{"formula": "Fe2As (diiron arsenide)", "sg": "P4/nmm", "xc": "vdW-DF-cx", "longitudinal sound speed cl [km s⁻¹]": 5.14, "shear-wave speed [km s⁻¹]": 2.24, "Debye temperature [K]": 322, "experiment": "Debye temperature = 296 K (polycrystal, calorimetric, low-temperature specific heat)"}
{"formula": "Pr3Ga3Ge2O10S3", "sg": "P-62c", "xc": "revTPSS", "V/N [Å³/atom]": 15.7}
{"formula": "chromite (FeCr2O4)", "xc": "vdW-DF2", "shear modulus (isotropic average) [GPa]": 58.9, "Young's modulus of a randomly oriented polycrystal [GPa]": 157, "ν_iso": 0.333, "c11 [GPa]": 203, "c12 [GPa]": 134, "c13 [GPa]": 134, "experiment": "shear modulus = 104.9 GPa (chromite, spinel, single crystal, 298 K), C11 = 322.5 GPa (chromite, single crystal, 298 K), C12 = 143.7 GPa (chromite, single crystal, 298 K)"}
{"formula": "CuB2O4", "sg": "I-42d", "xc": "revPBE", "spin magnetic moment μS on the copper atom [μB]": 0.64}